## Zn₂CaP₂ in P3̄m1, no. 164, uniaxially strained by -3% along [0001]
PBEsol results
volume per atom: 18.2 A^3/atom
experiment: unstrained Zn2CaP2 (P-3m1): volume 19.31 Å³/atom (diffraction)

## cubic potassium calcium trifluoride
PBEsol results
volume per atom: 17.2 A^3/atom

## tetragonal magnesium difluoride
PBEsol results
volume per atom: 10.9 A^3/atom
experiment: volume 10.87 Å³/atom (diffraction)

## niobium metal, pressurized to 15 GPa
LDA results
volume per atom: 16.2 A^3/atom
experiment: Nb (Im-3m) at ambient pressure: volume 18.56 Å³/atom (diffraction)

## aluminium antimonide
PBE results
volume per atom: 30.5 A^3/atom
experiment: volume 28.86 Å³/atom (diffraction)

## Al₂HgS₄ in I4̄, no. 82
PET-MAD-S 1.6 (machine-learned potential) results
volume per atom: 22.8 A^3/atom
experiment: volume 22.07 Å³/atom (diffraction)

## AlCu in P4/nmm
LDA results
volume per atom: 12.7 A^3/atom
experiment: AlCu (C2/m): volume 14.03 Å³/atom (diffraction)

## omeiite (OsAs₂) in Pnnm, no. 58
PBE results
volume per atom: 17.5 A^3/atom
experiment: volume 16.82 Å³/atom (diffraction)

## D022 Ga₃Nb, (001) biaxial strain, ε = +0.75%
LDA results
volume per atom: 15.3 A^3/atom
experiment: unstrained Ga3Nb (I4/mmm): volume 15.69 Å³/atom (diffraction)

## geikielite (MgTiO3) in R-3
PBEsol results
volume per atom: 10.2 A^3/atom
experiment: volume 10.26 Å³/atom (diffraction)

## Pb₄Te₃S in Pm3̄m, no. 221
PBE results
volume per atom: 33.6 A^3/atom

## hexagonal trilithium phosphide in P6₃/mmc, no. 194, (112̄0) biaxial strain, ε = +2%
r2SCAN results
volume per atom: 15.3 A^3/atom
experiment: unstrained Li3P (P63/mmc): volume 14.63 Å³/atom (167 K, diffraction)

## CsCl-type AlSc
SevenNet-0 (machine-learned potential) results
volume per atom: 19.4 A^3/atom

## antifluorite disodium telluride
PBEsol results
volume per atom: 31.6 A^3/atom
experiment: volume 32.60 Å³/atom (diffraction)

## Al₃InP₄ in P4̄3m, no. 215
PBEsol results
volume per atom: 21.6 A^3/atom

## AlCu2 in I4/mmm
LDA results
volume per atom: 11.9 A^3/atom

## L12 trititanium aluminide
PBEsol results
volume per atom: 16.0 A^3/atom
experiment: Ti3Al (P63/mmc): volume 16.72 Å³/atom (300 K, diffraction)

## anti-CdCl2-type cesium monoxide, pressurized to 3 GPa
PBEsol results
volume per atom: 28.0 A^3/atom
experiment: Cs2O (R-3m) at ambient pressure: volume 33.10 Å³/atom (diffraction)

## Al₄As₃P in P4̄3m, no. 215
PBEsol results
volume per atom: 22.3 A^3/atom

## AlB2-type niobium diboride, (112̄0) biaxial strain, ε = -1%
r2SCAN results
volume per atom: 9.1 A^3/atom

## antifluorite dimagnesium silicide, uniaxially strained by +2.4% along [111]
rSCAN results
volume per atom: 21.4 A^3/atom
experiment: unstrained Mg2Si (Fm-3m): volume 21.34 Å³/atom (diffraction)

## HfSiTe in P4/nmm
PET-OMAD-S (machine-learned potential) results
volume per atom: 21.3 A^3/atom
experiment: volume 21.84 Å³/atom (diffraction)

## gallium(III) arsenide, (111) biaxial strain, ε = -3%
GFN1-xTB (tight binding) results
volume per atom: 23.1 A^3/atom
experiment: unstrained GaAs (F-43m): volume 22.59 Å³/atom (diffraction)

## rock-salt KCl in Fm-3m
LDA results
volume per atom: 28.2 A^3/atom
experiment: volume 31.15 Å³/atom (diffraction)

## β-tellurium(VI) oxide
r2SCAN+D4 results
volume per atom: 11.3 A^3/atom
experiment: volume 11.35 Å³/atom (diffraction)

## platinum
PBE results
volume per atom: 15.6 A^3/atom
experiment: volume 15.08 Å³/atom (diffraction)

## IrAl3 in P63/mmc, -4.5% biaxial strain in the (0001) plane
SevenNet-l3i5 (machine-learned potential) results
volume per atom: 15.0 A^3/atom

## low quartz (silicon dioxide), uniaxially strained by +1.2% along [0001]
non-SCC DFTB (tight binding) results
volume per atom: 12.4 A^3/atom
experiment: unstrained SiO2 (P3121): volume 12.56 Å³/atom (diffraction)

## layered lithium cobaltate in R3̄m, no. 166, pressurized to 1.5 GPa
PET-MAD-S 1.6 (machine-learned potential) results
volume per atom: 7.9 A^3/atom
experiment: LiCoO2 (R-3m) at ambient pressure: volume 8.04 Å³/atom (298 K, diffraction)

## Ba2PI in R-3m
PET-OMat-S+D3(BJ) (machine-learned potential) results
volume per atom: 39.6 A^3/atom

## indium(III) phosphide
PBEsol results
volume per atom: 25.4 A^3/atom
experiment: volume 25.27 Å³/atom (diffraction)

## defect chalcopyrite zinc aluminum selenide
PET-OMAD-S+D3(BJ) (machine-learned potential) results
volume per atom: 22.5 A^3/atom
experiment: volume 23.58 Å³/atom (diffraction)